First-principles data

## IrPdCuGa in F-43m, under 10 GPa
optB88-vdW results
lowest optical phonon at the zone centre (negative if imaginary): 154.7 cm⁻¹

## M'-YTaO4, -1% equibiaxial strain in (010)
HSE06 results
computed band gap: 5.71 eV
expt.: YTaO4 (P2/c): optical gap 5.1 eV (at an unstated temperature, from absorption and luminescence, on a powder)

## CaBi2SnO6 in R3, +1% uniaxial strain along [11-20], other dimensions held
r2SCAN results
lowest optical phonon at the zone centre (negative if imaginary): 69.19 cm⁻¹
mean electronic relative permittivity: 4.997
long-wavelength refractive index (mean over directions): 2.236

## VPtGa2 in P4/mmm
r2SCAN results
computed band gap: 0.00 eV

## ScInN2 in R-3m, at 10 GPa
PET-OMAD-S (machine-learned potential) results
mean lattice thermal conductivity at 300 K: 18.17 W/(m K)
lattice thermal conductivity across the c axis at 300 K: 19.91 W/(m K)
lattice thermal conductivity along the c axis at 300 K: 14.69 W/(m K)
mean lattice thermal conductivity at 300 K with a single isotope of each element: 18.20 W/(m K)

## NaNiTiS4 in Cm, under 2.5 GPa
PBEsol results
remark: without LO-TO splitting
highest zone-center phonon frequency: 436 cm⁻¹

## CaCdF4 in P4/mmm
BEEF-vdW results
energy of mixing from CaF2 and CdF2 in the Fm-3m structure: 1.480 meV/atom

## Zr4C3O in Cmmm
PBEsol results
lowest optical phonon at the zone centre (negative if imaginary): 169.4 cm⁻¹
electron-phonon coupling constant λ: 0.372
electrons' mean free path at 300 K: 9.749 nm